Computed values

Formula	Space group	System	Theory	Theoretical band gap [eV]	lab value
CsCuZrS3	Cmcm	r2SCAN-optimized structure	G0W0@PBE	1.8	band gap 1.42 eV (diffuse reflectance)
geikielite (MgTiO3)	R-3	r2SCAN-optimized structure	G0W0@HSE06	6.2	band gap 3.7 eV (298 K)
LaHBr2	P63/mmc	-	GW (G0W0@r2SCAN)	5.7	-
Sr1.125Ba1.875GeO	Pnma	random solid solution	HSE	0.6	-
KHgZnF6	P-31c	-	HSE	0.6	-
AgV2S4	C2/m	-	HSE	0.4	-
KNiFe2Cl8	C2/m	-	HSE	0.6	-
KCu4AsS4	P21	r2SCAN-optimized structure	G0W0@HSE06	2.6	-
Ti2Ni2GaSb	I-42d	-	GW (G0W0@r2SCAN)	0.7	-
Zr2PtCu	Amm2	-	r²SCAN	0.0	-
KLiCuF6	C2/m	-	HSE	0.9	-
hexagonal LaBr3	P63/m	on the r2SCAN+rVV10 structure	G0W0@r2SCAN, plus r2SCAN's shift by spin-orbit coupling	5.3	band gap 5.9 eV